At the HSE06 level, Nowotny–Juza LiMgAs shows a computed lowest direct bandgap of 2.55 eV. According to HSE06, MgTe [F-43m] has a computed lowest direct bandgap of 3.33 eV. Experimentally, it has a band gap of 3.6 eV. At the HSE06 level, Gd6O(CO3)6(OH)4 [P3] shows a computed lowest direct bandgap of 6.14 eV. According to HSE06, Ca3SiO [P63/mmc] has a computed lowest direct bandgap of 1.31 eV. As measured, Ca3SiO (Pnma) has a band gap of 0.87 eV (powder, diffuse reflectance). At the r²SCAN+rVV10 level, CsSiF5 [P212121] shows a computed lowest direct bandgap of 8.32 eV. At the HSE06+D3 level, HgZn8(OH)Se8Cl [P21/m] shows a computed lowest direct bandgap of 2.00 eV, a computed band gap including spin-orbit coupling of 1.95 eV, a density of 5.53 g/cm3 and an energy relative to the most stable decomposition products of 44 meV atom⁻¹. According to HSEsol, KSr2NClF [P3m1] has a computed lowest direct bandgap of 2.77 eV, a computed band gap including spin-orbit coupling of 2.55 eV, a density of 3.71 g/cm3 and an energy relative to the most stable decomposition products of 39 meV atom⁻¹. At the HSE06 level, (AsH3)(H2S)3(As4S4)4 [P1] shows a computed lowest direct bandgap of 2.76 eV.